Simulation summary

GGA-PBE predicts that SrAl2Ga2 (P-3m1, #164) (remark: without LO-TO splitting) has a maximum zone-center phonon frequency (no LO-TO splitting) of 244 1/cm.
GGA-PBEsol predicts that antifluorite Na2O (remark: without LO-TO splitting) has a maximum zone-center phonon frequency (no LO-TO splitting) of 281 1/cm.
GGA-PBE predicts that hexagonal close-packed Y (+1.5% biaxial strain in the (0001) plane) (remark: without LO-TO splitting) has a maximum zone-center phonon frequency (no LO-TO splitting) of 157 1/cm.
r²SCAN gives TiWAl2 (P4/mmm, #123) (remark: without LO-TO splitting) a maximum zone-center phonon frequency (no LO-TO splitting) of 320 1/cm.
GGA-PBEsol predicts that ordered AlP0.5As0.5 (R3m, #160) (remark: without LO-TO splitting) has a maximum zone-center phonon frequency (no LO-TO splitting) of 416 1/cm.
PET-OMAD-S (machine-learned potential) predicts that InAl2NAs2 (I-4m2, #119) (remark: without LO-TO splitting) has a maximum zone-center phonon frequency (no LO-TO splitting) of 438 1/cm.
GGA-PBE gives rocksalt RbH (remark: without LO-TO splitting) a maximum zone-center phonon frequency (no LO-TO splitting) of 396 1/cm.
PET-OMAD-S (machine-learned potential) predicts that HfNi2Si2 (I4/mmm, #139) (remark: without LO-TO splitting) has a maximum zone-center phonon frequency (no LO-TO splitting) of 523 1/cm.
GGA-PBEsol predicts that ordered Sc0.5Al0.5N (R3m, #160) (remark: without LO-TO splitting) has a maximum zone-center phonon frequency (no LO-TO splitting) of 686 1/cm.
r²SCAN gives Ti2Cd (I4/mmm, #139) (+0.8% biaxial strain in the (001) plane) (remark: without LO-TO splitting) a maximum zone-center phonon frequency (no LO-TO splitting) of 279 1/cm.
GGA-PBEsol predicts that rocksalt InTe (at 6 GPa) (remark: without LO-TO splitting) has a maximum zone-center phonon frequency (no LO-TO splitting) of 118 1/cm.
DFT-LDA predicts that SrAgP (P6_3/mmc, #194) (remark: without LO-TO splitting) has a maximum zone-center phonon frequency (no LO-TO splitting) of 262 1/cm.
GGA-PBEsol gives beta-brass (CuZn) (Pm-3m) (+2% biaxial strain in the (111) plane, other dimensions held) (remark: without LO-TO splitting) a maximum zone-center phonon frequency (no LO-TO splitting) of 206 1/cm.
PET-OMAD-S (machine-learned potential) predicts that ZrSiC2 (P6_3mc, #186) (remark: without LO-TO splitting) has a maximum zone-center phonon frequency (no LO-TO splitting) of 781 1/cm.
GGA-PBEsol gives hexagonal LaCl3 (P6_3/m, #176) (remark: without LO-TO splitting) a maximum zone-center phonon frequency (no LO-TO splitting) of 252 1/cm. When it is measured, the highest zone-centre phonon is 217 cm⁻¹ (Raman scattering).
GGA-PBEsol gives calcite CaCO3 (R-3c) (remark: without LO-TO splitting) a maximum zone-center phonon frequency (no LO-TO splitting) of 1432 1/cm. In the lab, CaCO3 (calcite, R-3c) shows a highest zone-centre phonon of 1440 cm⁻¹ (powder, film, micro-Raman).
GGA-PBE gives ZrSiS (P4/nmm) (remark: without LO-TO splitting) a maximum zone-center phonon frequency (no LO-TO splitting) of 344 1/cm. Experiment gives it a highest zone-centre phonon of 347 cm⁻¹ (tetragonal PbFCl-type, single crystal, 300 K, Raman spectroscopy).
PET-OMAD-S (machine-learned potential) predicts that hexagonal La2O3 (P-3m1) (at 2 GPa) (remark: doubtful: it relaxed to a cell whose proportions differ from the given one's by over 8%; without LO-TO splitting) has a maximum zone-center phonon frequency (no LO-TO splitting) of 354 1/cm. In experiments on La2O3 (P-3m1) at ambient pressure, the highest zone-centre phonon is 408 cm⁻¹ (single crystal, Raman spectroscopy).
PET-OMAD-S (machine-learned potential) predicts that Hg3STe2 (I-4m2, #119) (remark: without LO-TO splitting) has a maximum zone-center phonon frequency (no LO-TO splitting) of 205 1/cm.
GGA-PBEsol gives RuRhNiAl3 (P4mm, #99) (remark: without LO-TO splitting) a maximum zone-center phonon frequency (no LO-TO splitting) of 397 1/cm.
GGA-PBEsol gives HfMoN2 (P-6m2) (on the lattice of HfNbN2) (remark: without LO-TO splitting) a maximum zone-center phonon frequency (no LO-TO splitting) of 524 1/cm.
rigid-ion Morse (force field) gives rutile GeO2 (P42/mnm) (-2.4% biaxial strain in the (001) plane) (remark: without LO-TO splitting) a maximum zone-center phonon frequency (no LO-TO splitting) of 1030 1/cm. Experimentally, unstrained GeO2 (rutile, P42/mnm) has a highest zone-centre phonon of 870 cm⁻¹ (single crystal, B2g, Raman).
GGA-PBEsol predicts that TiWAlC (P-6m2, #187) (remark: without LO-TO splitting) has a maximum zone-center phonon frequency (no LO-TO splitting) of 707 1/cm.
GGA-PBEsol gives L12 Pt3Sn (remark: without LO-TO splitting) a maximum zone-center phonon frequency (no LO-TO splitting) of 176 1/cm.
PET-MAD-S 1.6 (machine-learned potential) predicts that WMo2 (I4/mmm, #139) (remark: without LO-TO splitting) has a maximum zone-center phonon frequency (no LO-TO splitting) of 240 1/cm.
PET-MAD-S 1.6 (machine-learned potential) gives ZrTa3C4 (Pmmm, #47) (remark: without LO-TO splitting) a maximum zone-center phonon frequency (no LO-TO splitting) of 640 1/cm.
PET-OMAD-S (machine-learned potential) gives SrAg2Ge2 (I4/mmm, #139) (remark: without LO-TO splitting) a maximum zone-center phonon frequency (no LO-TO splitting) of 228 1/cm.
PET-OMAD-S (machine-learned potential) gives B2 GaRu (Pm-3m, #221) (remark: without LO-TO splitting) a maximum zone-center phonon frequency (no LO-TO splitting) of 221 1/cm.
RPBE gives palladinite (PdO) (at 15 GPa) (remark: without LO-TO splitting) a maximum zone-center phonon frequency (no LO-TO splitting) of 612 1/cm. When PdO (P42/mmc) at ambient pressure is measured, the highest zone-centre phonon is 651 cm⁻¹ (single crystal, polarized Raman scattering).
PET-OMAD-S (machine-learned potential) gives HfTiC (R3m, #160) (remark: without LO-TO splitting) a maximum zone-center phonon frequency (no LO-TO splitting) of 616 1/cm.
GGA-PBEsol predicts that AuI (F-43m, #216) (remark: without LO-TO splitting) has a maximum zone-center phonon frequency (no LO-TO splitting) of 71 1/cm.
GGA-PBEsol gives ordered In0.5Al0.5P (P-4m2, #115) (-2.4% uniaxial strain along [100]) (remark: without LO-TO splitting) a maximum zone-center phonon frequency (no LO-TO splitting) of 423 1/cm.